crystal; symmetry; case; observed; theory; remark; result
hexagonal Mg2Ni; P6222; +1.5% shear strain between [11-20] and [1-100]; -; r2SCAN+rVV10; -; calculated band gap Eg 0.00 eV
SbAgSe2; R-3m; -; -; r²SCAN; -; average volume per atom 23.8 Å³/atom
CoH5La; Immm; at 8 GPa; -; r²SCAN; -; "a 3.714 angstrom; length of lattice vector b 4.730 angstrom; lattice constant c 6.486 angstrom; mass per unit volume 5.913 g/cm³; average nearest-neighbor distance 1.697 angstrom; distance from hydrogen to the closest atom in its first coordination shell 1.531 angstrom"
AlAsPTl; Cm; -; -; HSE; -; calculated lowest direct bandgap 0.895 eV
CsAgRuCl6; P312; -; -; MACE-MPA-0 (machine-learned potential); -; formation energy from the elements -0.98 eV atom⁻¹
Ti3SSe3Te2; P3m1; -; -; TM; doubtful: it includes the strain energy of another functional's geometry; formation energy from the elements -1.08 eV atom⁻¹
chalcopyrite CuGaS2; I-42d; -1.2% biaxial strain in the (110) plane; unstrained CuGaS2 (I-42d): volume 18.72 Å³/atom (diffraction); LDA; -; average volume per atom 17.8 Å³/atom
Fe2Sn4Zn; R-3m; -; -; r²SCAN; not the ground state; "D(E) averaged from about 0.2 eV below to about 0.2 eV above EF 0.418 states/eV per atom; spin polarisation in the vicinity of the Fermi level -17.48 %; maximum spin magnetic moment on a single atom 2.359 Bohr magnetons"
HgMo3; Pm-3n; -; -; GGA-PBEsol; -; formation energy from the elements 0.30 eV atom⁻¹
MnO4Ti; P21/c; +1% biaxial strain in the (001) plane; -; HSE; -; net spin moment 0.00 μB per atom
SrCuCrS3; Cmcm; spins up-up-down; -; HSE; doubtful: the k-mesh, or the interpolation on it, may be too coarse; E − E(FM start) 13.72 meV per Cr atom
VS2; R3m; on the lattice of TaS2; -; rev-vdW-DF2; -; "D(E) averaged from about 0.2 eV below to about 0.2 eV above EF 0.606 states/eV per atom; spin polarisation in the vicinity of the Fermi level -24.19 %; maximum spin magnetic moment on a single atom 0.838 Bohr magnetons"